Q: What does GFN1-xTB (tight binding) give for SnC7 (P-6m2) (remark: doubtful: it relaxed to a cell whose proportions differ from the given one's by over 8%)?
A: The average volume per atom is 11.0 Å³ per atom.

Task: estimate the PBEsol result for BiAgAuPd (R-3m) (at 20 GPa).
Answer: density of electronic states g(E) within roughly 0.2 eV on either side of the Fermi level 0.239 states/eV per atom

Task: estimate the rev-vdW-DF2 result for ZrNbC2 (P4/mmm) (remark: without LO-TO splitting).
Answer: highest-frequency Γ mode without LO–TO splitting 622 cm^-1

Task: estimate the PBEsol result for NiPtCo (P3m1) (-0.75% [11-20] uniaxial strain).
Answer: lattice constant a 2.618 Å, c-axis length 6.219 Å, density 14.14 g/cm^3, average nearest-neighbor distance 2.474 Å, shortest Ni–X distance (X in the first shell) 2.411 Å and longest Ni bond length in the first coordination shell 2.650 Å

Q: What does GW (G0W0 from PBE) give for ordered In0.25Ga0.25Al0.5N (P-42m)?
A: The calculated direct gap Eg,dir is 3.073 eV.

Q: What does PBE give for TaLaO4 (I-4m2) (remark: without LO-TO splitting)?
A: The highest-frequency Γ mode without LO–TO splitting is 692 cm^-1.
In experiments on TaLaO4 (P21/c), the highest zone-centre phonon is 832 cm⁻¹ (polycrystal, 97.5% dense, infrared reflectivity fit).

Q: What does PET-OMat-S (machine-learned potential) give for Ni2Co4Fe3Ge3 (P-3m1)?
A: The bulk elastic modulus is 160 GPa.

Q: What does r2SCAN give for RuSrO3 (Imma)?
A: The E_f is -2.05 eV/atom.

Q: What does r2SCAN+rVV10 give for OsZrSr3O7 (I4mm)?
A: The net magnetic moment μ is 0.16 μB/atom.

Q: What does r2SCAN give for VPbKO4 (Pnma)?
A: The largest atomic spin magnetic moment is 0.000 Bohr magnetons.

Task: estimate the Stillinger-Weber (force field) result for ZnCd5S6 (R3).
Answer: average volume per atom 24.0 Å³ per atom

Task: estimate the PBE result for Pb2CdS3 (P-3m1).
Answer: hole effective mass mh* harmonically averaged over directions 0.281 m0

Task: estimate the SevenNet-l3i5+D3(BJ) (machine-learned potential) result for AlScCu2O4 (P2/m) (remark: without LO-TO splitting).
Answer: highest-frequency Γ mode without LO–TO splitting 719 cm^-1

Q: What does r2SCAN give for GaVO4 (Cmmm)?
A: The hole effective mass mh* harmonically averaged over directions is 1.751 m0.

Task: estimate the PET-OMat-S+D3(BJ) (machine-learned potential) result for Sn3S2Se4 (P3m1).
Answer: average volume per atom 24.6 Å³ per atom

Task: estimate the PBEsol result for TiSi3O8 (R-3m) (R-3m order with 38% unlike pairs).
Answer: density 1.920 g/cm^3, average nearest-neighbor distance 1.637 Å, lattice constant a 5.382 Å and c-axis length 53.80 Å

Q: What does PBEsol give for PdSiC (F-43m)?
A: The density is 6.211 g/cm^3, the average nearest-neighbor distance is 2.334 Å, the lattice constant a is 5.391 Å and the mean distance d_avg of the 8 nearest atoms from the Pd site is 2.334 Å.

Task: estimate the r2SCAN+rVV10 result for AlFe2Mo (Fm-3m).
Answer: net magnetic moment μ 0.23 μB/atom

Q: What does PBEsol give for ZnPbSe2 (P6_3mc)?
A: The average volume per atom is 29.0 Å³ per atom.

Q: What does MACE-MPA-0 (machine-learned potential) give for ZnCo6GeC2 (P4/mmm)?
A: The average volume per atom is 10.4 Å³ per atom.

Task: estimate the PBEsol result for GaBiS3 (R3c) (at 0.5 GPa).
Answer: lattice constant a 6.679 Å, c-axis length 16.82 Å and density 5.749 g/cm^3

Task: estimate the PBE result for SnSi5C6 (P3m1).
Answer: hole effective mass mh* harmonically averaged over directions 0.616 m0, Voigt–Reuss–Hill shear modulus 155.4 GPa, Hill-averaged Young's modulus 367.0 GPa, elastic constant C11 417.8 GPa and elastic constant C12 94.99 GPa

Q: What does SevenNet-l3i5 (machine-learned potential) give for Zr3Co3GeSi2 (P-6)?
A: The lowest zone-centre optic mode frequency (negative when imaginary) is 96.25 cm^-1.

Q: What does rev-vdW-DF2 give for GeBi2SeTe3 (R3m)?
A: The hole effective mass mh* harmonically averaged over directions is 0.188 m0.